formula; symmetry; case; method; calculated widest band gap in the vicinity of the Fermi level [eV]; calculated E_LUMO − E_HOMO [eV]; experiment
chalcopyrite zinc tin diarsenide; -; -; HISS; 1.173; 1.173; band gap = 0.7 eV (polycrystal, thermal gap from Arrhenius slope of high-temperature conductivity)
zinc hexafluorostannate; R3̄; indium-on-tin substitution (In_Sn), 1-in-4 replacement; BEEF-vdW; 3.775; 0.000; -